Calculated properties

holmium oxide (Ho$_{2}$O$_{3}$) [R$\bar{3}$c, no. 167] was studied in optB86b-vdW, where its cell volume per atom equals 14 Å^3/atom. As measured, Ho2O3 (Ia-3) has a volume of 14.91 Å³/atom (diffraction).

TmMg$_{8}$ [P$\bar{3}$1m, no. 162] was studied in r2SCAN meta-GGA, where its volumetric mass density equals 2.86 g/cm3, its energy above the convex hull of competing phases equals 38 meV per atom and its total DOS at the Fermi energy equals 0.53 per eV per atom.

Within r2SCAN+rVV10, demicheleite-(Br) (bismuth sulfobromide) [Pnma, no. 62] is found to have a calculated lowest direct bandgap of 2.34 eV. Measurements on BiSBr (Pnma) find a smallest direct gap of 2.03 eV (film, photothermal deflection spectroscopy).

MgMnP2O6 [P312] was studied in r2SCAN+U, where its volumetric mass density equals 3.33 g/cm3 and its energy above the convex hull of competing phases equals 87 meV per atom.

Within r2SCAN+rVV10, TlAgLu$_{2}$Se$_{4}$ [R$\bar{3}$m, no. 166] is found to have a magnetic moment of 0.0 Bohr magnetons per atom.

Bi2O3 [Iba2] was studied in r2SCAN+rVV10, where its cell volume per atom equals 17 Å^3/atom. When Bi2O3 (P-421c) is measured, the volume is 16.91 Å³/atom (diffraction).

Within r2SCAN meta-GGA, Mn$_{2}$MoSn [I4/mmm, no. 139] is found to have a formation energy from the elements of 0.1 eV atom⁻¹.

Within r2SCAN meta-GGA, VRh$_{3}$Ge$_{2}$ [Pmc2$_{1}$, no. 26] is found to have a largest local moment of 1.97 Bohr magnetons, a μ_0M_s of 0.36 T, a spin polarization ratio at the Fermi energy (absolute value) of 21 % and a FM stabilisation energy against the most favourable competing order of 3 meV per magnetic atom.

hexagonal FeInO3 [P63/mmc] was studied in HSE06 hybrid DFT, where its calculated band gap equals 3.1 eV.

Within r2SCAN+rVV10, NaBa$_{4}$As$_{3}$O [I4/mcm, no. 140] is found to have a volumetric mass density of 5.04 g/cm3 and a cohesive energy E$_{c}$ of 4.04 eV atom⁻¹.

Rb2Li3I5 [C2/m] was studied in r2SCAN+rVV10, where its magnetic moment equals 0.0 Bohr magnetons per atom.

K$_{4}$Co$_{3}$FeO$_{8}$ [P4mm, no. 99] was studied in r2SCAN+U, where its largest local moment equals 3.64 Bohr magnetons and its μ_0M_s equals 0.05 T.

Within r2SCAN+D3, KHg$_{5}$Br$_{11}$ [C2/m, no. 12] is found to have a volumetric mass density of 5.90 g/cm3 and an energy above the convex hull of competing phases of 3 meV per atom.

Within r2SCAN+rVV10, CsAsCl$_{4}$ [P$\bar{1}$, no. 2] is found to have a magnetic moment of 0.0 Bohr magnetons per atom.

Within r2SCAN meta-GGA, CoRu$_{2}$Be$_{3}$ [P6$_{3}$/mmc, no. 194] is found to have a magnetic moment of 0.0 Bohr magnetons per atom.

Within PBE0, SrSnF$_{6}$ [Fm$\bar{3}$m, no. 225] is found to have a calculated band gap of 8.9 eV.

Within r2SCAN meta-GGA, RbFeS$_{2}$ [Immm, no. 71] is found to have a magnetic moment of 0.0 Bohr magnetons per atom.

AgInTe2 [I-42d] was studied in HSEsol, where its formation energy from the elements equals -0.4 eV atom⁻¹. In the lab, it shows a formation enthalpy of -115.1 kJ/mol (powder, 298 K, solid-state EMF at 420-489 K).

FeCrNb$_{2}$O$_{8}$ [P2, no. 3] was studied in r2SCAN+U, where its cell volume per atom equals 11 Å^3/atom.

RbBiAl$_{2}$O$_{6}$ [C2/m, no. 12] was studied in HSE06 hybrid DFT, where its calculated band gap equals 4.0 eV.

Li3Mn4Ni4Ge4 [P-43m] (double counting: fixed, kelvin: 600) was studied in PBEsol+DMFT at 600 K with a fixed double counting, paramagnetic, where its DMFT spectral gap in the paramagnetic state equals 0.0 eV, its largest persistent on-site moment along one axis in the paramagnetic DMFT solution equals 3.5 Bohr magnetons and its highest DMFT-calculated instantaneous local moment along the quantization axis equals 3.67 Bohr magnetons.

Within r2SCAN+rVV10, SnAs$_{4}$Te$_{4}$ [P$\bar{3}$m1, no. 164] is found to have a volumetric mass density of 6.42 g/cm3, an energy above the convex hull of competing phases of 65 meV per atom, a cohesive energy E$_{c}$ of 2.86 eV atom⁻¹ and a total DOS at the Fermi energy of 0.07 per eV per atom.

silver bismuth telluride (AgBiTe$_{2}$) [R$\bar{3}$m, no. 166] (start: HSE06) was studied in G0W0 from HSE06, where its minimum direct G0W0 band gap (HSE06 starting point) equals 1.40 eV and its difference between the lowest direct and fundamental band gaps (E$_{dir}$ − E$_{g}$) from G₀W₀ on top of HSE06 equals 1.11 eV. Measurements on AgBiTe2 (rocksalt (B1), Fm-3m) find a band gap of 0.3 eV.

Within r2SCAN meta-GGA, Mn$_{2}$(CN$_{2}$)S [P$\bar{6}$m2, no. 187] is found to have a formation energy from the elements of -0.5 eV atom⁻¹.